Simulation summary

hexagonal molybdenum niobium nitride MoNbN2 (P-6m2) by MACE-MPA-0 (machine-learned potential) (remark: without LO-TO splitting) => maximum zone-center phonon frequency (no LO-TO splitting) 435 cm⁻¹
monoclinic lanthanum yttrium tantalum oxide LaYTa2O8 (P2), (001) in-plane biaxial strain of +1.6% by DFT-PBE (remark: doubtful: the k-points may have missed a band edge, or a crossing of bands) => electron effective mass 1.81 m0
tetragonal scandium titanium nitride ScTiN2 (P4/mmm), external pressure of 10 GPa by DFT (LDA) => atomic volume 9.5 Å^3/atom
AgMo3 (Pm-3m) by DFT-PBE => electronic density of states near the Fermi level (within about 0.2 eV) 0.629 states/eV per atom, average Fermi velocity 6.144 10⁵ m/s, shear modulus (VRH average) 85.25 GPa, polycrystalline Young's modulus (Hill) 226.6 GPa, elastic stiffness constant C11 271.3 GPa, elastic stiffness constant C12 195.2 GPa
Na6CS (Pmmm) by WC => electronic density of states near the Fermi level (within about 0.2 eV) 0.301 states/eV per atom
ordered In0.5Ga0.5S0.5Se0.5, nanosheet by LDA (VWN) => computed minimum direct band gap 1.174 eV
GeSi5N8 (I-4), -0.75% uniaxial strain along [110] by DFT (LDA) => atomic volume 9.7 Å^3/atom
rock-salt bismuth monoselenide, external pressure of 1 GPa by PBE+D4 => electronic density of states near the Fermi level (within about 0.2 eV) 0.717 states/eV per atom, average Fermi velocity 9.997 10⁵ m/s
hexagonal rubidium sodium selenide Rb5NaSe3 (P-62m) by DFT-PBEsol => hole eff. mass (directional harmonic avg.) 0.674 m0
tetragonal ordered Cs1.5Rb0.5VF6 (P-4m2) by DFT-r2SCAN => computed gap between occupied and unoccupied bands at the sampled k-points (may overestimate the band gap, reported as 0 below 0.1 eV) 0.82 eV
cubic intermetallic SrPb3 (Pm-3m), (001) in-plane biaxial strain of -1% by SevenNet-0 (machine-learned potential) => atomic volume 31.8 Å^3/atom; vs measured: unstrained SrPb3 (P4/mmm): volume 30.84 Å³/atom (diffraction)
vanadium tin selenide VSnSe4, nanosheet, -2% uniaxial strain along the shortest lattice vector by DFT (LDA) => magnetic moment 0.00 μB per atom